First-principles data

In₂LiPS₂ (I4̄m2, #119) by GGA-PBEsol → elastic constant C13 35.91 GPa, elastic constant C33 51.64 GPa, elastic constant C44 26.53 GPa, Poisson's ratio (Hill average) 0.303, longitudinal speed of sound in a polycrystal 4.349 km/s, transverse speed of sound in a polycrystal 2.312 km/s
CdSiCl₆ (R3̄, #148) by SG4 → elastic constant C13 20.89 GPa, elastic constant C33 68.25 GPa, elastic constant C44 18.36 GPa, Poisson's ratio (Hill average) 0.257, longitudinal speed of sound in a polycrystal 3.865 km/s, transverse speed of sound in a polycrystal 2.210 km/s
Ti₂N₂O (I4/mmm, #139) by PBEsol+U (remark: doubtful) → hole mass (harmonic mean over directions) 0.545 m_e
Tl₂Fr₂I₃Br (Pm, #6), -2% [001] uniaxial strain by HSE06 → calculated band gap 3.71 eV
IrV (P2₁/m, #11) by r²SCAN → formation energy -0.53 eV/atom
In₄CsCl₅ (I4/m, #87) by GGA-PBEsol → electron effective mass 0.59 m_e
MoMn2Al (Fm-3m) by HSE06 (remark: doubtful) → density of states within about 0.2 eV of the Fermi level 0.370 states/eV per atom, spin polarisation near the Fermi level -38.59 %, largest spin moment on one atom 3.814 μB
Ge₂Si (I4₁/amd, #141), (110)-plane biaxial strain: +1% by HSE06 → calculated band gap 0.93 eV
Al₂GaPAs₂ (P3m1, #156) by GGA-PBEsol → calculated smallest direct gap 1.326 eV
Cu₃AgIr (Cm, #8) by HSE06 → bulk modulus 156 GPa
FeMgF₆ (R3̄, #148), (0001)-plane biaxial strain: +0.8% by GGA-PBEsol (remark: doubtful: two programs disagree under PBEsol) → magnetic moment 0.50 μB/atom
CaSe₂ (C2/c, #15) by PET-OMAD-S (machine-learned potential) → volume 24.7 Å³/atom
Ag2PbO2 (C2/c), +2.4% biaxial strain in the (010) plane, other dimensions held by r²SCAN → lowest optical phonon at the zone centre (negative if imaginary) 37.51 cm⁻¹, mean electronic relative permittivity 6.556, long-wavelength refractive index (mean over directions) 2.561
NaBrF₂ (P6₃/mmc, #194), under 16 GPa by G0W0+BSE → binding energy of the lowest direct exciton 1.513 eV, refractive index at 589 nm with excitons 1.633
Sn₂SiGe₂ (R3m, #160) by rev-vdW-DF2 → density of states within about 0.4 eV of the Fermi level 0.090 states/eV per atom, energy of mixing from Sn2Si3 and Sn2Ge3 in the R3m structure 5.750 meV/atom
LiNO₃ (R32, #155) by HSE06 → volume 10.3 Å³/atom
zinc-blende SiGe (F4̄3m, #216), (110)-plane biaxial strain: +2% by GFN1-xTB (tight binding) → volume 23.8 Å³/atom
GaTa₄C₂As (P6̄m2, #187) by r²SCAN → density 13.03 g/cm³, mean distance to the nearest neighbour 2.327 Å, lattice constant a 3.242 Å, lattice constant c 12.49 Å, mean distance from the Ga site to its 12 nearest neighbours 3.017 Å
baddeleyite (ZrO₂), under 5 GPa by r²SCAN → volume 11.4 Å³/atom [observed: ZrO2 (P21/c) at ambient pressure: volume 11.72 Å³/atom (diffraction)]
ZrAg₂KCsS₄ (P2, #3), (010)-plane biaxial strain: +2.4% by HSE06 → calculated band gap 2.82 eV
PtCuCo₂W₂Ti₂ (Fmmm, #69) by HSE06 → density of states within about 0.4 eV of the Fermi level 0.611 states/eV per atom, shear modulus (Hill average) 94.16 GPa, Young's modulus (Hill average) 249.1 GPa, highest zone-centre vibration of the computed cell 333.0 cm⁻¹, energy of mixing from TiWCoPt and TiWCoCu in the Pmmm structure 11.16 meV/atom, Poisson's ratio (Hill average) 0.323
FeMn₂Si (P4/mmm, #123), with the lattice vectors of Mn₂FeZn by HSE06 (remark: doubtful: it relaxed to a cell whose proportions differ from the given one's by over 8%; without LO-TO splitting) → highest zone-center phonon 261 cm-1
AlCoMn₂ (F4̄3m, #216), (110)-plane biaxial strain: +3% by r²SCAN+rVV10 → energy relative to the unstrained cell 20.44 meV/atom, mean in-plane stress, positive in tension 8.028 GPa
LuRb₃Cl₆ (R3̄, #148) by GGA-PBEsol → bulk modulus 15 GPa
AlInNi₂Pt₂Ti₂ (P4̄m2, #115), -0.5% [001] uniaxial strain by GGA-PBEsol → lowest optical phonon at the zone centre (negative if imaginary) 60.22 cm⁻¹
SnGeTe4 (P-42c) by r²SCAN (remark: doubtful: it relaxed to a cell whose proportions differ from the given one's by over 8%) → volume 37.4 Å³/atom
Ga₆PAs₅ (C222, #21) by GGA-PBEsol → volume 22.2 Å³/atom
Mo₃Ta₂Nb (Cmm2, #35) by r²SCAN → formation energy -0.04 eV/atom
GaPtNiCa₂ (Imm2, #44), under 4.5 GPa by HSE06 → volume 19.3 Å³/atom
Ag₄FrBr₅ (Immm, #71) by mBEEF → volume 32.6 Å³/atom
Y2AlAg (Fm-3m) by GGA-PBEsol → density of states within about 0.2 eV of the Fermi level 0.874 states/eV per atom, mean Fermi velocity 2.579 10⁵ m/s, Drude plasma energy (mean over directions) 2.871 eV, resistivity times mean free path, ρλ (mean over directions) 18.28 10⁻¹⁶ Ω m²
CdNi₂Ba (R3̄m, #166), with the lattice vectors of BaRh₂Cd by r²SCAN → density of states within about 0.2 eV of the Fermi level 0.726 states/eV per atom, mean Fermi velocity 4.384 10⁵ m/s